DFT results

[HISS] Ba₅Sr₄(100) surface [I4/mmm, #139], 21.5 Å thick film: computed band gap = 0.0 eV
[DFT-r2SCAN] In₂GaBNP₃ [P1, #1]: energy of formation = -0.2 eV/atom
[r²SCAN+SOC] Sc6IrSb2 [P-62m], (10-10) surface, 13.2 Å film: density of states within about 0.2 eV of the Fermi level = 1.077 states/eV per atom
[DFT-PBEsol] Ti4GeN3 [P63/mmc], C substituting for N (site 1 of 2), 5.56% C: density of states within about 0.4 eV of the Fermi level = 0.429 states/eV per atom
[DFT (LDA)] Hf₃Si₂ [P4/mbm, #127], Y(Hf) defect (6-fold site), 1-in-18 replacement (remark: doubtful: it includes the strain energy of another functional's geometry): substitution energy = 0.7 eV
[r²SCAN+rVV10] Cr23C6 [Fm-3m]: density of states within about 0.4 eV of the Fermi level = 0.775 states/eV per atom
[r²SCAN+rVV10] Nb₂Co₂In [P4/mbm, #127]: volume = 15 Å³/atom
[SCAN+rVV10] La₈As₄PSe₃ [R-3m, #166]: density of states within about 0.4 eV of the Fermi level = 0.330 states/eV per atom
[r²SCAN+D3(BJ)-ATM] NaScP₂S₆ [Fdd2, #43], Zr(Sc) defect, 1-in-4 replacement: substitution energy = 1.6 eV
[SCAN+rVV10] BaPt [P63/mmc], (11-20) surface, 7.5 Å film: surface energy = 0.9 J/m2
[PET-MAD-S 1.6 (machine-learned potential)] Ag₅Te₂Se(010) surface [C2/c, #15], 13.4 Å thick film: surface energy = 0.2 J/m2
[r²SCAN+rVV10] MgGa₂Te₄ [I-42m, #121] (remark: doubtful): hole mass (harmonic mean over directions) = 0.301 m_e
[MACE-MPA-0 (machine-learned potential)] yttrium oxide (Y₂O₃) [R-3c, #167]: elastic constant C44 = 62.37 GPa, Poisson's ratio (Hill average) = 0.306, longitudinal speed of sound in a polycrystal = 6.525 km/s, transverse speed of sound in a polycrystal = 3.449 km/s, elastic Debye temperature = 465.9 K; vs measured: Y2O3 (Ia-3): Poisson's ratio = 0.31 (ceramic), longitudinal speed of sound = 6.876 km/s (polycrystal, 99.99% dense, ultrasonic pulse-echo); Y2O3 (cubic, Ia-3): transverse speed of sound = 3.609 km/s (polycrystal, 298 K, resonance), Debye temperature = 465 K (single crystal)
[DFT-PBEsol] Fe2Co3Pd3 [P3m1], (11-20) surface, 5.3 Å film: density of states within about 0.2 eV of the Fermi level = 1.032 states/eV per atom, spin polarisation near the Fermi level = -69.47 %, largest spin moment on one atom = 2.962 μB
[PET-OMAD-S (machine-learned potential)] NaSe [P63/mmc], (11-20) surface, 4.7 Å film: surface energy = 0.3 J/m2
[DFT-HSE06] Au6Ag5Cu [Immm], (001) surface, 12.1 Å film: work function = 4.5 eV